First-principles data

Formula  Symmetry  Case  Method  Remark  Mean atomic volume [Å³/atom]  experiment
Ta2Se5  Cmmm  -  SevenNet-0 (machine-learned potential)  -  29.4  -
NbAuAl  #107  -  PET-OMAD-S (machine-learned potential)  -  16.3  -
AsP3Te6  #6  -  r2SCAN+D3(BJ)  doubtful: the cells may differ in a second way, such as a distortion that only some of them made, so their differences needn't come from the stated change  27.2  -
Hf2Nb2Zn  #139  -  HSE12+SOC  -  19.0  -
MgYRh4  #216  -  PET-OMAD-S (machine-learned potential)  -  16.4  -
α-VIr  Cmmm  +2.4% uniaxial strain along [010]  HSE06  -  13.6  unstrained VIr (Cmmm): volume = 13.67 Å³/atom (diffraction)
CdZn3Se4  Pmm2  -  PET-OMat-S+D3(BJ) (machine-learned potential)  -  24.0  -
LuRu2B2  #139  -  HSE06  -  14.3  -